First-principles data

Rb2GeSeTe in P21/m by DFT (r2SCAN) → volume per atom 40.6 Å3/atom
ordered Hg$_{0.2}$Zn$_{0.8}$Te in R3m by DFT (r2SCAN) → volume per atom 29.9 Å3/atom
ilmenite-type ZnSnO3 in R-3 by DFT (r2SCAN) → volume per atom 11.4 Å3/atom
ordered ZnS$_{0.75}$Te$_{0.25}$ in Amm2 by HISS → volume per atom 21.7 Å3/atom
Sc3In2Ga in P4/mmm by hybrid DFT (HSE06) → volume per atom 21.1 Å3/atom
Rb$_{2}$KIrBr$_{6}$ in Fm$\bar{3}$m by rev-vdW-DF2 → volume per atom 34.0 Å3/atom
RbScO2 in P4/nmm by DFT (r2SCAN) → volume per atom 17.6 Å3/atom; vs experiment: RbScO2 (P63/mmc): volume = 14.63 Å³/atom (diffraction)
Y4HfZrN6 in C2/m, -2.4% biaxial strain in the (001) plane by r2SCAN+SOC → volume per atom 13.0 Å3/atom
Hg3Zn2Se5 in Imm2 by Stillinger-Weber (force field) → volume per atom 25.9 Å3/atom
NaCl-type copper monoxide by vdW-DF3-opt1 → volume per atom 9.2 Å3/atom; vs experiment: CuO (C2/c): volume = 10.13 Å³/atom (diffraction)
YClBr$_{2}$ in C2/m, +0.75% (001) biaxial strain by rVV10 → volume per atom 33.7 Å3/atom
Nb$_{2}$Ni$_{3}$RhAl$_{6}$ in I4mm, P = 5 GPa by SG4 → volume per atom 13.2 Å3/atom